r2SCAN meta-GGA gives rhombohedral FeNiAl2 (space group R-3m, rhombohedral) a largest atomic magnetic moment of 1.29 Bohr magnetons, a magnetic polarization J of 0.00 T, a magnitude of the spin polarisation P at the Fermi energy of 0.00 % and a magnetic energy difference ΔE = E_other − EFM (lowest-energy other order) of -98.4 meV per magnetic atom. r2SCAN meta-GGA predicts that tetragonal Nb2O5 (101) (space group P41212, tetragonal) (on: cation) has a H2O adsorption energy (ΔE_ads) at a cationic metal or metalloid center of -1.14 eV, a NH3 adsorption energy (ΔE_ads) at a cationic metal or metalloid center of -1.45 eV and a H2O adsorption energy minus NH3 adsorption energy on a metal/metalloid cation of 0.31 eV. r2SCAN+U predicts that monoclinic Na2CaLa2V3O13 (space group P21/m, monoclinic) (remark: the magnetic order is undecided) has a total magnetic moment per atom of 0.05 μB/atom. r2SCANh predicts that rhombohedral Li2BiNbO6 (space group R3, rhombohedral) has a total magnetic moment per atom of 0.00 μB/atom. HSE06 hybrid DFT gives orthorhombic Sr2LaH5O (space group Imm2, orthorhombic) a calculated minimum direct band gap of 3.29 eV, a calculated band gap with SOC of 2.69 eV, a theoretical density of 3.83 g/cm^3 and a formation energy ΔEcp relative to the most competing phases of 36 meV atom⁻¹. DFT (PBEsol) predicts that monoclinic La4YON4 (space group C2/m, monoclinic) has an incompressibility of 138 GPa. rev-vdW-DF2 predicts that orthorhombic CsCuS (space group Cmcm, orthorhombic) has an E_form of -0.82 eV atom⁻¹. r2SCAN+rVV10 gives trigonal Ta4C3Sb2 (space group P-3m1, trigonal) a theoretical density of 11.83 g/cm^3, a formation energy ΔEcp relative to the most competing phases of 71 meV atom⁻¹, a crystal binding energy relative to isolated atoms of 7.40 eV atom⁻¹ and a density of states at the Fermi level of 0.40 per eV per atom. r2SCAN+rVV10 predicts that a neutral indium monovacancy in CuAu-I ordered In0.5Ga0.5As (space group P-4m2, tetragonal) (remark: unsure) has a ΔM_tot per vacancy of 0.00 Bohr magnetons. r2SCAN+U predicts that LiNiVO4 (space group Imma) has a largest atomic magnetic moment of 1.68 Bohr magnetons, a magnetic polarization J of 0.00 T and a magnetic energy difference ΔE = E_other − EFM (lowest-energy other order) of -3 meV per magnetic atom. DFT (PBEsol) gives monoclinic RbSc13Ti6S32 (space group P2/m, monoclinic) a total magnetic moment per atom of 0.00 μB/atom. DFT (PBEsol) gives the (01-11) surface of Y2Pt4GaPb (space group P-3m1) a work function Φ of 3.34 eV. r2SCAN+rVV10 predicts that rhombohedral ordered Sn0.25Ge0.75Te (space group R3m, rhombohedral) has an E_form of -0.09 eV atom⁻¹. r2SCAN meta-GGA gives the (021) surface of Cu2SiTe3 (space group Cmc21) (remark: may be polar) a surface energy σ of 0.34 J/m^2. r2SCAN+U gives monoclinic NiV2O6 (space group C2/m, monoclinic) a V/N of 12.9 Å^3/atom. Experiment gives NiV2O6 (P-1) a volume of 10.88 Å³/atom (diffraction). r2SCAN+rVV10 predicts that monoclinic InPa2O6 (space group P21/m, monoclinic) (no spin) has a theoretical density of 8.78 g/cm^3 and a crystal binding energy relative to isolated atoms of 7.00 eV atom⁻¹. r2SCANh gives Y8Co4PdSi4I7 (space group R3m) (remark: the magnetic order is undecided) a total magnetic moment per atom of 0.04 μB/atom. r2SCAN meta-GGA predicts that the (01-15) surface of Ca2Ag17 (space group R-3m) has a surface energy σ of 0.94 J/m^2. r2SCAN meta-GGA predicts that rhombohedral LiMoN2 (space group R3m, rhombohedral) has a V/N of 9.6 Å^3/atom. r2SCAN meta-GGA gives tetragonal Nb3Cu2Bi2 (space group P4/mmm, tetragonal) a V/N of 21.2 Å^3/atom. r2SCAN meta-GGA gives Mg3BeTe4 (space group Pmn21) a theoretical density of 4.00 g/cm^3, a formation energy ΔEcp relative to the most competing phases of 27 meV atom⁻¹ and a crystal binding energy relative to isolated atoms of 3.14 eV atom⁻¹. r2SCAN+U+rVV10 gives the (211) surface of CuTcO4 (space group P-43m) a surface energy σ of 0.50 J/m^2. DFT (PBEsol) predicts that trigonal Ni2In2Ga (11-20) (space group P-3m1, trigonal) (no spin) has a surface energy σ of 1.24 J/m^2. r2SCAN meta-GGA predicts that orthorhombic KCuNpS3 (space group Cmcm, orthorhombic) has a V/N of 23.8 Å^3/atom. In the lab, it shows a volume of 23.42 Å³/atom (296 K, diffraction). r2SCAN meta-GGA gives hexagonal YRh5 (10-10) (space group P6/mmm, hexagonal) a surface energy σ of 1.92 J/m^2. r2SCAN meta-GGA predicts that rhombohedral BaPd7ClF15 (02-21) (space group R3, rhombohedral) (remark: may be polar) has a surface energy σ of 0.64 J/m^2. HSE06 hybrid DFT gives orthorhombic Ga4(P2O7)3 (space group P21212, orthorhombic) a calculated minimum direct band gap of 6.47 eV, a calculated band gap with SOC of 6.46 eV, a theoretical density of 3.59 g/cm^3 and a formation energy ΔEcp relative to the most competing phases of 45 meV atom⁻¹. r2SCAN+U gives monoclinic CdFe16Ge7O32 (space group Cm, monoclinic) a shear modulus of elasticity of 63 GPa and a Young modulus of 170 GPa. r2SCAN meta-GGA gives monoclinic Sr2Si3O8 (100) (space group P21/c, monoclinic) a surface energy σ of 0.86 J/m^2. r2SCAN meta-GGA gives cubic IrCd4 (110) (space group Im-3m, cubic) a r2SCAN E_ads(H2O, molecular) of -0.31 eV. r2SCAN meta-GGA gives monoclinic W4B3 (112) (space group C2/m, monoclinic) a work function Φ of 4.61 eV. HSE06 hybrid DFT gives Ba5V3O12F apatite a calculated minimum direct band gap of 5.70 eV and a calculated band gap with SOC of 5.68 eV.